LDA gives beryllonite (NaBePO4) (space group P2_1/c) a calculated VBM–CBM gap of 5.8 eV.
BLYP gives rock salt EuSe a calculated VBM–CBM gap of 0.0 eV. Measurements on it find an optical gap of 1.85 eV (300 K, absorption edge, Eu 4f to 5d).
vdW-DF2 gives monoclinic As2Te3 a calculated VBM–CBM gap of 0.4 eV. In the lab, it shows a band gap of 1.0 eV (298 K).
QSGW with the vertex predicts that Ba5Nb4O15 (space group P-3m1) (on the r2SCAN structure) has a calculated VBM–CBM gap of 5.2 eV. When it is measured, the band gap is 3.85 eV (layered perovskite).
BEEF-vdW predicts that D-type Er2S3 (remark: 4f levels left out) has a calculated VBM–CBM gap of 1.7 eV. Measurements on it find a band gap of 2.58 eV (monoclinic, single crystal).
GLLB-SC predicts that rock salt SrTe (space group Fm-3m) (on the r2SCAN+rVV10 structure) has a calculated VBM–CBM gap of 3.4 eV. Measurements on it find a smallest direct gap of 3.6 eV (optical spectroscopy).
r2SCANh gives dimorphite (As4S3) (space group Pnma) a calculated VBM–CBM gap of 3.0 eV.
RPBE gives BiO(IO3) (space group Pca2_1) a calculated VBM–CBM gap of 2.7 eV. As measured, it has an optical gap of 3.27 eV (indirect, hydrothermal photocatalyst powder, UV-vis diffuse reflectance Tauc).